| crystal | space group | system | functional | volume per atom [Å³/atom] | measured |
|---|---|---|---|---|---|
| TiBa3S5 | I4/mcm | - | r²SCAN | 27.9 | volume 27.40 Å³/atom (diffraction) |
| CoMnTiSi | F-43m | - | r²SCAN | 11.4 | - |
| P2S18 | C2 | - | r2SCAN+D4 | 27.7 | - |
| K5AuBi2 | I4/mcm | - | r2SCAN+rVV10 | 37.9 | - |
| Al4Ir3Mo | Im-3m | - | GGA-PBE | 14.1 | - |
| ReMo2W2C5 | P-6m2 | - | GGA-PBE | 10.4 | - |
| Pd4Os3Re5 | R3m | non-spin-polarized | r²SCAN | 14.6 | - |
| NiK3F6 | I4/m | - | r2SCAN+U | 15.6 | - |
| Be3Ru3NiV | R-3m | - | r²SCAN | 11.0 | - |
| K2NiF4-type HfSr2O4 | - | - | HSE | 15.2 | - |
| Ti4Bi2NaKO12 | Amm2 | - | r²SCAN | 12.8 | - |
| Al2Mg15Ca2 | R-3m | - | r²SCAN | 24.0 | - |
| Be3Co | Pmmn | - | r²SCAN | 8.2 | - |
| RhBa3I3 | I4_132 | - | r²SCAN | 43.9 | - |
| KSH | P2_1/m | - | r2SCAN+rVV10 | 22.4 | - |
| AcLuCl6 | P4_2/m | - | r2SCAN+rVV10 | 30.3 | - |
| Pt2LaB | P6_222 | - | r²SCAN | 17.8 | volume 17.38 Å³/atom (diffraction) |
| Ag2NbSbO6 | Imma | - | r²SCAN | 13.9 | - |
| Gd4O2N2Se | R-3m | - | r²SCAN | 16.9 | - |
| Cu3Au-type Pt3Cr | - | - | GGA-PBE | 15.0 | volume 14.52 Å³/atom (diffraction) |
| KMgAlH6 | I4/mmm | - | GGA-PBEsol | 11.7 | - |
| Na5V3O8 | P1 | - | r2SCAN+rVV10 | 10.5 | - |
| MnF4 | C2 | - | r2SCAN+U | 11.3 | - |
| HfGeF8 | Cccm | - | r2SCAN+rVV10 | 13.2 | - |